Simulation summary

Crystal, Symmetry, Case, Theory, Remark, Volume [Å³ per atom], measured
CsGeFI2, Pm, -, DFT (PBEsol), -, 36.5, -
ordered Ge0.7Si0.3, "R3m, rhombohedral", +1% biaxial strain in the (11-20) plane, GFN1-xTB (tight binding), -, 23.9, -
NiCo2Mo2Si4, "P3m1, trigonal", +3% biaxial strain in the (0001) plane, DFT (PBEsol), -, 13.8, -
BaSrZrSnO6, F-43m, -, MACE-MPA-0 (machine-learned potential), -, 14.6, -
Y2CoZn4Pb4, Pmm2, +1% biaxial strain in the (010) plane, PET-OMat-S (machine-learned potential), -, 22.6, -
NbTaHfN3, "Imm2, orthorhombic", +3.6% uniaxial strain along [001], DFT (PBE), -, 11.3, -
Sn2InAg5, "Pmm2, orthorhombic", -, PET-OMAD-S (machine-learned potential), -, 19.3, -
NaBr, "F-43m, cubic", -, DFT (PBE), -, 36.7, NaBr (Fm-3m): volume 26.64 Å³/atom (diffraction)
SnZn3O4, P3m1, -, DFT (LDA), -, 12.9, -
HfWO5, Pm, -, DFT (r2SCAN), -, 13.6, -
Na4FeO3, Cc, -, DFT (r2SCAN), -, 14.6, volume 14.99 Å³/atom (diffraction)
W4BSe, "I-4m2, tetragonal", -, PET-MAD-S 1.6 (machine-learned potential), -, 15.2, -
Li2Cl3, R-3c, -, SevenNet-l3i5 (machine-learned potential), doubtful: it relaxed to a cell whose proportions differ from the given one's by over 8%, 20.4, -
MnCu2, Pnma, -, DFT (PBE), -, 12.6, -
Nb2TaN3, "P-3m1, trigonal", -, DFT (PBEsol), -, 10.5, -
AgCrHfS4, P2/m, -, PET-OMat-S (machine-learned potential), -, 20.5, -